First-principles data

r2SCAN0 run on ZrSnS3 (Pnma) finished: cell volume per atom = 25.1 A^3/atom [lab value: volume = 23.63 Å³/atom (295 K, diffraction)]